- AsF6KRb2 (space group Fm-3m): MS2 (remark: doubtful) electron effective mass 1.29 m_e
- CSiW2 (space group P-6m2): DFT (PBEsol) calculated band gap 0.00 eV
- Cu2CdSnO4 (space group I4mm), at 10 GPa: rev-vdW-DF2 volume 11.4 Å³/atom
- AgW (space group Pm-3m): DFT (PBE) density of states within about 0.2 eV of the Fermi level 1.276 states/eV per atom, mean Fermi velocity 3.716 10⁵ m/s
- Se2TaTe2W (space group P-6m2), +1.6% axial strain in the [1-100] direction: rev-vdW-DF2 mean transverse strain -0.344 %
- SSeTi, 2D sheet: hybrid DFT (HSE06) (remark: doubtful: this k-mesh is coarse for a metal) work function 5.24 eV
- gallium(II) sulfide (GaS), 2D sheet: DFT (LDA) ionization potential 6.44 eV
- MoN8Nb7 (space group Pmm2), (010) in-plane biaxial strain of +2.4%, no out-of-plane cell relaxation: DFT (r2SCAN) density of states within about 0.4 eV of the Fermi level 0.217 states/eV per atom, energy relative to the unstrained cell 29.51 meV/atom, mean in-plane stress, positive in tension 17.94 GPa
- Al6CoNiRu4 (space group Cmmm), (001) in-plane biaxial strain of +2%, no out-of-plane cell relaxation: DFT (PBEsol) mean distance to the nearest neighbour 2.553 Å, shortest distance from Ni to its first shell of neighbours 2.587 Å, longest distance from Ni to its first shell of neighbours 2.993 Å
- orthorhombic cadmium orthostannate: DFT (r2SCAN) shear modulus (Hill average) 53.47 GPa, Young's modulus (Hill average) 144.2 GPa, Poisson's ratio (Hill average) 0.348, longitudinal speed of sound in a polycrystal 5.508 km/s, transverse speed of sound in a polycrystal 2.658 km/s
- BaGeO9Si3 (space group P-6c2): HSEsol calculated smallest direct gap 5.874 eV
- Al5InN5Sb (space group P3m1): MACE-MPA-0 (machine-learned potential) lowest optical phonon at the zone centre (negative if imaginary) 44.44 cm⁻¹
- CeGa2SbTi2 (space group P4mm), at 2 GPa: DFT (PBE) lattice constant a 4.054 Å, lattice constant c 7.664 Å, density 6.554 g/cm³, mean distance to the nearest neighbour 2.765 Å, shortest distance from Sb to its first shell of neighbours 2.907 Å, longest distance from Sb to its first shell of neighbours 3.096 Å
- barium iodide (BaI2) (space group Fm-3m): DFT (PBE) (remark: without LO-TO splitting) highest zone-center phonon 73 cm-1
- As2In3N (space group P3m1): DFT (PBE) volume 24.8 Å³/atom
- 2H-gallium(III) arsenide, (0001)-plane biaxial strain: -1.5%: GFN1-xTB (tight binding) energy relative to the unstrained cell 4.285 meV/atom, mean in-plane stress, positive in tension -1.989 GPa
- AgAl6Eu2Si4 (space group R-3m): PBE+U volume 21.4 Å³/atom
- θ-CuGa2, (001)-plane biaxial strain: -0.75%: DFT (r2SCAN) lowest optical phonon at the zone centre (negative if imaginary) 76.40 cm⁻¹
- CdHgPCl (space group Pmm2): PBE+D3(BJ) (remark: without LO-TO splitting) highest zone-center phonon 372 cm-1
- CoFeMnPd (space group P4mm): MACE-MPA-0 (machine-learned potential) volume 13.2 Å³/atom
- titania-II: DFT (r2SCAN) calculated band gap 3.05 eV [measured: TiO2 (Pbcn): band gap 3.18 eV (powder, nanostructure, valence-loss EELS and UV-VIS diffuse reflectance)]
- Ge2NiRu (space group P4/mmm), with the lattice vectors of RuNiSi2: DFT (PBEsol) density of states within about 0.2 eV of the Fermi level 0.398 states/eV per atom, mean Fermi velocity 4.912 10⁵ m/s, Drude plasma energy (mean over directions) 5.643 eV, Drude plasma energy (in the basal plane) 6.056 eV, Drude plasma energy (along c) 4.710 eV, resistivity times mean free path, ρλ (mean over directions) 10.71 10⁻¹⁶ Ω m²
- GeSiC2 (space group P-6m2): PBE+D3(BJ) static dielectric constant 16.0
- ReS2Se2Ti, 2D sheet: DFT (PBEsol) density of states within about 0.2 eV of the Fermi level 0.337 states/eV per atom